Calculated properties

r2SCAN predicts that tetragonal strontium orthotitanate (space group P4/mmm) (remark: without LO-TO splitting) has a highest-frequency Γ mode without LO–TO splitting of 690 cm-1. Measurements on Sr2TiO4 (I4/mmm) find a highest zone-centre phonon of 578 cm⁻¹ (powder, Raman).

r2SCAN predicts that tetragonal lithium strontium germanate (space group I-42m) has an average electron effective mass of 0.47 mₑ.

r²SCAN+rVV10 gives SrNb2O6 (space group Pbcn) a magnetic moment per atom of 0.0 μB/atom.

r2SCAN gives AlAsO3 (space group Pnma) a calculated Eg^dir of 4.17 eV.

r2SCAN gives ScRhGeH (space group P4/nmm) a mass per unit volume of 6.88 g/cm3, a ΔE vs. competing phases of 68 meV/atom, a cohesive energy Ec of 4.70 eV atom⁻¹ and a D(EF) of 0.45 per eV per atom.

r2SCAN gives hexagonal NbKS₂ (space group P6₃/mmc) an average volume per atom of 20 A^3/atom. In experiments on it, the volume is 19.65 Å³/atom (diffraction).

r2SCAN gives orthorhombic platinum tetrafluoride (space group Fdd2) a calculated Eg^dir of 1.86 eV.

PBE predicts that LiSr2ReN4 (space group I-4) has a formation energy per atom of -0.7 eV atom⁻¹.

HSE06 predicts that cubic boron phosphide has a calculated Eg^dir of 4.34 eV. Experimentally, BP (F-43m) has a smallest direct gap of 4.25 eV (film, photo- and electroreflectance).

r²SCAN, from the optical spectrum predicts that orthorhombic PdMg₄Ca (space group Cmcm) has a plasma frequency of the conduction electrons of 5.15 eV.

the Bethe-Salpeter equation (on r²SCAN's bands, from G0W0's gap) predicts that rhombohedral metaboric acid (space group R3) (gap: G0W0) has a calculated excitation energy of the lowest bright exciton (using the G0W0 quasiparticle gap) of 9.22 eV.

r²SCAN+rVV10 predicts that cubic Tl₃RbBr₄ (space group Pm-3m) has a mass per unit volume of 5.74 g/cm3, a ΔE vs. competing phases of 26 meV/atom and a cohesive energy Ec of 2.91 eV atom⁻¹.

r2SCAN predicts that monoclinic RbInO₄H₄ (space group C2) has a static dielectric constant ε0 of 8.

r2SCAN predicts that orthorhombic Sn₃Sb₂Te₃ (space group Amm2) has an average volume per atom of 32 A^3/atom.

RPBE gives a (111) slab of monoclinic AlLiS₄ (space group P2₁/c) a ΔE_O (RPBE) of 0.95 eV.

r²SCANh gives trigonal Al₂InLa₃H₁₈ (space group P-3) a calculated band gap of 3.3 eV.

PET-OMAD, Reuss's bound at 300 K (on a structure that the potential relaxed and DFT didn't) predicts that cubic Re₂TiHf (space group Fm-3m) has a Reuss-averaged bulk modulus BR at 300 K (ML potential) of 205 GPa.

DD-r²SCANH with spin-orbit coupling gives orthorhombic In₂AsSeBr (space group Pmn2₁) a difference between the lowest direct and fundamental band gaps (E_dir − Eg) in DD-r2SCANH of 0.00 eV.

r²SCAN+rVV10 gives orthorhombic cesium dibromoiodide (space group Pnma) a magnetic moment per atom of 0.0 μB/atom.

HSE06 predicts that orthorhombic CdMgF₄ (space group Cmc2₁) has a calculated Eg^dir of 6.14 eV.

GW (G0W0 from r²SCAN) predicts that hexagonal LaCsO₂ (space group P6₃/mmc) has a calculated band gap of 4.7 eV.

r2SCAN predicts that triclinic MoVKO₆ (space group P-1) has a mass per unit volume of 3.58 g/cm3, a ΔE vs. competing phases of 14 meV/atom and a cohesive energy Ec of 5.47 eV atom⁻¹.

r2SCAN gives MoNi4 (space group I4/m) a magnetic moment per atom of 0.0 μB/atom.

r²SCAN+rVV10 gives orthorhombic GaIn₂Pt₂Pd (space group Cmmm) an average volume per atom of 19 A^3/atom.

r²SCAN+rVV10 gives hexagonal copper selenocyanate (space group P6₃mc) a mass per unit volume of 3.65 g/cm3, a ΔE vs. competing phases of 376 meV/atom and a cohesive energy Ec of 4.56 eV atom⁻¹.

r²SCAN+rVV10 predicts that orthorhombic sodium fluoride (space group Cmcm) has a formation energy per atom of -2.9 eV atom⁻¹. In experiments on NaF (Fm-3m), the formation enthalpy is -569 kJ/mol (standard enthalpy).

r²SCAN+rVV10 gives tetragonal AuCuBr₄ (space group P4₂/m) a mass per unit volume of 5.51 g/cm3, a ΔE vs. competing phases of 31 meV/atom and a cohesive energy Ec of 2.57 eV atom⁻¹.

r²SCAN+rVV10 predicts that tetragonal BiSrCl (space group P4/nmm) has an average volume per atom of 30 A^3/atom.

r2SCAN predicts that rhombohedral SnRbF₃ (space group R3m) has a magnetic moment per atom of 0.0 μB/atom.

HSE06 predicts that rhombohedral sodium tin bromide (space group R3c) has a calculated band gap of 3.1 eV.

r2SCAN predicts that Sc2Se3 (space group Immm) has a formation energy per atom of -1.9 eV atom⁻¹.

HSE06 predicts that cubic lithium bismuthide (space group Fm-3m) has a calculated Eg^dir of 1.63 eV.